DFT results

At the WC level, Cu substituting for Mg in MgZn3O4 (P3m1) (1 in 4) shows a net μ_spin per cell of 1 μ_B and a maximum local spin moment of 0.593 μ_B.
According to BLYP+D3, a freestanding sheet of antimony(III) selenide (Sb2Se3) (#62) (2 layers thick) has a cleavage energy of 0.51 J/m².
According to revPBE, the R-niobia (100) surface (#12) (film thickness 6.5 Å) has a computed Eg^dir of 2.693 eV. Experiment gives bulk Nb2O5 (orthorhombic, Pbam) a band gap of 3.5 eV.
At the LDA level, the CsBrF (110) surface (#139) (film thickness 12.1 Å) shows a computed Eg^dir of 2.501 eV.
According to optB88-vdW, a neutral Ru vacancy (next to 4 Pt and 8 Ru) in Ru3Pt5 (C2/m) (24-atom cell) has a DOS within ~0.4 eV of EF of 1.157 states/eV per atom.
At the GGA-PBEsol level, the InFe2Sb (100) surface (#4) (film thickness 5.0 Å) shows a surface energy γ of 0.73 J/m².
At the GGA-PBEsol level, a neutral Sn vacancy in alpha-PbO2-type SnO2 (Pbcn) (48-atom cell) shows a net μ_spin per cell of 4 μ_B and a maximum local spin moment of 0.521 μ_B.
At the mBJ level, the Ca_Cu defect (site 1 of 3) in Hg2Cu10Sb4S13 (#121) (substitution level 1/10) shows a computed maximum gap around the Fermi energy of 0.376 eV and a computed energy of the lowest unoccupied state relative to the highest occupied state of 0.000 eV.
At the rVV10 level, a freestanding sheet of AuH4CoO4 (#2) (1 layer thick) shows an EA of 3.13 eV.
At the HSE06@PBE level, the (001) surface of MgC2 (I4/mmm) (8.4 Å film) shows a computed electronic band gap of 3.88 eV.
According to MACE-MPA-0 (machine-learned potential), TiZrNbHfO8 (#6) has an enthalpy of formation of -3.22 eV/atom.
At the rev-vdW-DF2 level, W2Mo2Se5Te3 (P3m1) shows a cell length a of 3.388 Å and a cell length c of 26.92 Å.
According to GGA-PBE, the Mg2AsCl (11-20) surface (#160) (film thickness 10.9 Å) has an EA of 3.71 eV.
At the PET-OMAD-S (machine-learned potential) level, hafnium titanate (HfTiO4) (#141) shows an atomic volume of 12.0 Å3/atom.
According to GGA-PBE, Ag substituting for Pd (site 1 of 2) in Pd3Li3Al2 (Pmm2) (1 in 12) has a DOS within ~0.4 eV of EF of 0.400 states/eV per atom.
At the GGA-PBE level, Li (P-3m1) shows a DOS within ~0.4 eV of EF of 0.471 states/eV per atom.
According to GGA-PBEsol, PbAl2Mn2Ge (#99) has a DOS within ~0.4 eV of EF of 0.571 states/eV per atom, a spin polarization near EF of -45.51 % and a maximum local spin moment of 1.724 μ_B.
At the EAM (force field) level, the CuNi2Co2 (001) surface (#71) (film thickness 18.6 Å) shows a surface energy γ of 2.28 J/m².
According to PBE+D3(BJ), a freestanding sheet of ZnSnSe2 (#160) (1 layer thick) has a mean distance to the closest neighbouring atom of 2.563 Å, a thickness excluding van der Waals radii of 4.899 Å and a cell length a of 3.990 Å.
According to GGA-PBEsol, the TiSiN2O (010) surface (#9) (film thickness 8.7 Å) has a surface energy γ of 1.59 J/m².
According to rev-vdW-DF2, the NbTaHfC3 (010) surface (#44) (film thickness 6.7 Å) (remark: doubtful: it includes the strain energy of another functional's geometry) has a surface energy γ of 1.94 J/m².
At the GGA-PBEsol level, tantalum monophosphide (TaP) (#187) shows a cell length a of 3.283 Å, a cell length c of 3.314 Å, a crystallographic density Dx of 11.38 g/cm^3, a mean distance to the closest neighbouring atom of 2.518 Å and a separation of the closest pair of atoms of 2.518 Å. Experimentally, TaP (NbAs type, I41md) has a density of 10.9 g/cm³.
According to r²SCAN, the MoW2Si6 (001) surface (#21) (film thickness 6.6 Å) has a work function of 4.16 eV.
According to SevenNet-l3i5 (machine-learned potential), a (10-10) slab of silver(I) chloride (AgCl) (#186) (film thickness 14.5 Å) has a surface energy γ of 0.10 J/m².
According to vdW-DF2, the NiCoSi2 (001) surface (#4) (film thickness 13.3 Å) has a DOS within ~0.2 eV of EF of 0.473 states/eV per atom.
According to GGA-PBEsol, the V_Ru^0 defect in B2 ruthenium monosilicide (calculated in a cell of 32 atoms) has a DOS within ~0.4 eV of EF of 0.213 states/eV per atom.
At the LDA level, the Cl_C defect in zirconium sulfocarbide MAX phase (substitution level 1/8) (remark: doubtful: it includes the strain energy of another functional's geometry) shows an energy of substitution of 1.68 eV.
At the PET-OMAD-S (machine-learned potential) level, Hf3ZrSi4Se2S2 (I4mm) shows an enthalpy of formation of -1.19 eV/atom.
At the HSE level, In3AlP3Sb (R3m) shows a computed energy of the lowest unoccupied state relative to the highest occupied state of 0.195 eV.
According to r²SCAN, the wurtzite indium(III) phosphide (10-10) surface (film thickness 10.8 Å) has a computed electronic band gap of 1.43 eV. Experimentally, InP (P63mc) has a band gap of 1.42 eV (nanostructure, 300 K, photoluminescence).
According to HSE06@PBE, a (100) slab of potassium aluminum tetrafluoride (KAlF4) (#119) (film thickness 14.6 Å) has a computed Eg^dir of 8.378 eV.
According to LDA, Sn4HfGe3N8 (Pm) has a mean nearest-neighbour (NN) distance of germanium for a coordination number of 4 of 1.864 Å and a mean nearest-neighbour (NN) distance of hafnium for a coordination number of 4 of 2.035 Å.